Calculated properties

* Zr2TiGaC (Cmcm): DFT-PBEsol cell volume per atom 16.2 Å³ per atom
* In3S4 (Fd-3m): rMS-RPBEl cell volume per atom 24.9 Å³ per atom [expt.: volume = 22.02 Å³/atom (diffraction)]
* Ba6Au3SbAs2 (Immm): r2SCAN+D4 cell volume per atom 32.4 Å³ per atom
* LiAl4InS4Se4 (P-42m): DFT-r2SCAN cell volume per atom 23.5 Å³ per atom
* LaY5P2As4 (C2/m): DFT-r2SCAN cell volume per atom 24.9 Å³ per atom
* RuPdPtO6 (P312): optB88-vdW cell volume per atom 11.7 Å³ per atom
* SbH4Br (P4/nmm): r2SCAN+D3(BJ) cell volume per atom 14.9 Å³ per atom
* Ru2AgCu3 (Amm2): DFT-r2SCAN cell volume per atom 13.4 Å³ per atom